ordered Hg0.125Zn0.875S0.75Te0.25 (No. 156) by PET-OMat-S+D3(BJ) (machine-learned potential) -> ΔEf -0.61 eV/atom
Al3As2Sb (P3m1), at 4 GPa by PBEsol -> softest optical mode frequency at q = 0 (negative if unstable) 29.69 cm^-1, Tr(κL)/3 at 300 K 12.45 W/(m·K), phonon thermal conductivity perpendicular to the c-axis at 300 K 15.42 W/(m·K), κl,avg (300 K, no isotope scattering) 12.49 W/(m·K)
Ti5Ga (No. 65), +1% [001] uniaxial strain by HSE06 -> volume per atom 16.6 A^3/atom
B5N4Sb (No. 44), lattice fixed to that of B5N4As by PBEsol (remark: without LO-TO splitting) -> top zone-centre optical mode 1145 cm^-1
LaIn2Ge2 (No. 164) by r²SCAN+SOC -> near-Fermi-level density of states (DOS, window half-width ≈ 0.2 eV) 0.380 states/eV per atom
ordered ZnSn0.5Si0.5Sb2 (No. 82) by PET-MAD-S 1.6 (machine-learned potential) -> ΔEf -0.06 eV/atom
K2PdCl4 (No. 123) by AM05 -> computed smallest valence-to-conduction band gap at the same k-point 1.581 eV [experiment: optical gap 1.83 eV (single crystal, 8 K, optical absorption)]
POF (No. 4) by HSE06+D3(BJ) -> computed band gap Eg 5.32 eV
ordered MnS0.8Se0.2 (No. 8), lattice fixed to that of Cd5S4Se by HSE06 -> largest local magnetic moment (spin contribution) 4.641 μB
Pd2RhIn3 (No. 164) by r²SCAN+rVV10 -> volume per atom 16.9 A^3/atom
scheelite-type CaWO4, +0.75% equibiaxial strain in (001) by HSE06 -> computed band gap Eg 5.71 eV
GaAl2PAs2 (No. 119), -2% [001] uniaxial strain by r2SCAN -> softest optical mode frequency at q = 0 (negative if unstable) 96.50 cm^-1, Tr(κL)/3 at 300 K 36.65 W/(m·K), phonon thermal conductivity perpendicular to the c-axis at 300 K 41.47 W/(m·K), κl,avg (300 K, no isotope scattering) 37.24 W/(m·K)
tetragonal HfO2, -1% [110] uniaxial strain by r2SCAN -> volume per atom 11.0 A^3/atom [experiment: unstrained HfO2 (P21/c): volume 11.53 Å³/atom (diffraction)]
Cs2HgSnTe4 (No. 121) by PBEsol -> volume per atom 38.1 A^3/atom
Cu2CdSiSSe3 (Cm), +1.6% uniaxial strain along [100], other dimensions held by r2SCAN -> computed band gap Eg 0.81 eV
K2AuBr2Cl2 (Cmmm) by r2SCAN -> ΔEf -1.39 eV/atom
Ba2MgAs2 (No. 36) by r2SCAN (remark: without LO-TO splitting) -> top zone-centre optical mode 250 cm^-1
Sr3AgPd2Zn3Ga3 (No. 8) by r2SCAN -> volumetric mass density 5.917 g/cm³, nearest-neighbor distance averaged over all atoms 2.719 angstrom, lattice parameter along the a axis 7.657 angstrom, lattice parameter b 13.24 angstrom, lattice parameter c 6.039 angstrom, lattice angle β of the conventional cell 115.0 degrees
In3Al4SbAs6 (No. 8) by PBEsol -> volume per atom 25.7 A^3/atom
Fr2AsOCl4F (No. 107), [001] axis strained by -2.4%, remaining dimensions unchanged by HSEsol -> computed smallest valence-to-conduction band gap at the same k-point 3.423 eV
Ir3Co (No. 221), lattice fixed to that of Ir3Rh by LDA (remark: without LO-TO splitting) -> top zone-centre optical mode 172 cm^-1
YBi3O4Se2 (No. 38), -1% equibiaxial strain in (001) by PBEsol -> softest optical mode frequency at q = 0 (negative if unstable) 72.12 cm^-1, mean high-frequency relative permittivity 10.47, mean long-wavelength refractive index 3.236
Ag3PdNi (P2/m), at 16 GPa by r2SCAN (remark: doubtful; without LO-TO splitting) -> top zone-centre optical mode 277 cm^-1
ordered Cs0.75Rb0.25Br (No. 65), +1% [001] uniaxial strain by LDA -> computed smallest valence-to-conduction band gap at the same k-point 3.883 eV